As measured, Mo3Ga (Pm-3n) has a = 4.939 Å (40 K, diffraction). At the vdW-DF-cx level, A15 Mo3Ga shows an a of 4.922 Å. When CrPt3 (Pm-3m) is measured, a = 3.873 Å (diffraction). At the LAK level, Cu3Au-type CrPt3 shows an a of 3.956 Å. In experiments on Ge (Fd-3m), a = 5.66 Å (298 K). At the revPBE level, diamond-cubic Ge shows an a of 5.801 Å. In experiments on LaAu2Ge2 (I4/mmm), a = 4.422, c = 10.45 Å (ThCr2Si2-type tetragonal, 300 K, powder XRD). According to SCAN, LaAu2Ge2 (I4/mmm) has an a of 4.506 Å and a c-axis length of 10.123 Å. According to MS2, Tl4Ta2S11 (#2) has an a of 7.930 Å, a unit-cell parameter b of 9.018 Å, a c-axis length of 13.226 Å, an α of 72.60 °, a unit-cell angle β of 89.24 ° and a lattice angle γ of 85.05 °. According to BLYP, LiSn2As2 (#166) has an a of 4.145 Å and a c-axis length of 26.995 Å. At the PBEsol level, K4Ge(P2S6)2 (#15) shows an a of 12.026 Å, a unit-cell parameter b of 7.847 Å, a c-axis length of 23.159 Å and a unit-cell angle β of 99.87 °. In the lab, ThSi (Pnma) shows a = 7.88, b = 4.15, c = 5.89 Å (diffraction, on the paper's own axes). According to PBEsol, ThSi (Pnma) has an a of 7.908 Å, a unit-cell parameter b of 4.085 Å and a c-axis length of 5.838 Å. In the lab, NbNi3 (Pmmn) shows a = 4.25, b = 5.11, c = 4.54 Å (diffraction, on the paper's own axes). According to BEEF-vdW, NbNi3 (Pmmn) has an a of 4.276 Å, a unit-cell parameter b of 5.144 Å and a c-axis length of 4.577 Å. In the lab, Cs3Sb2Br9 (P-3m1) shows a = 7.902, c = 9.712 Å (layered vacancy-ordered perovskite, 300 K, powder XRD). According to r²SCAN, Cs3Sb2Br9 (P-3m1) has an a of 7.976 Å and a c-axis length of 9.791 Å. As measured, AuSn4 (Ccce) has a = 6.547, b = 11.757, c = 6.496 Å (X-ray diffraction, on the paper's own axes). At the PBE0 level, eta-AuSn4 (Ccce) shows an a of 6.594 Å, a unit-cell parameter b of 11.759 Å and a c-axis length of 6.549 Å. Experimentally, La2O2S (P-3m1) has a = 4.049, c = 6.939 Å (diffraction). According to B3LYP, hexagonal La2O2S (P-3m1) has an a of 4.091 Å and a c-axis length of 7.040 Å. In experiments on BaGd2ZnO5 (Pnma), a = 7.157, b = 12.494, c = 5.774 Å (orthorhombic green phase (BaY2CuO5 type), (Pbnm setting, x-ray powder Rietveld refinement, on the paper's own axes). According to PBE, BaGd2ZnO5 (Pnma) has an a of 12.551 Å, a unit-cell parameter b of 5.805 Å and a c-axis length of 7.218 Å. Measurements on Sn2S3 (Pnma) find a = 8.878, b = 3.751, c = 14.02 Å (diffraction, on the paper's own axes). At the r2SCAN+D3 level, ottemannite Sn2S3 shows an a of 8.993 Å, a unit-cell parameter b of 3.754 Å and a c-axis length of 14.067 Å. As measured, MoC (P63/mmc) has a = 2.932, c = 10.97 Å (γ', TiAs type, 298 K). According to LAK, TiP-type MoC has an a of 3.045 Å and a c-axis length of 10.632 Å. Experiment gives SmFeO3 (Pnma) a = 5.591, b = 7.711, c = 5.402 Å (295 K, powder XRD, on the paper's own axes). According to B3LYP, orthoferrite SmFeO3 has an a of 5.681 Å, a unit-cell parameter b of 7.763 Å and a c-axis length of 5.422 Å.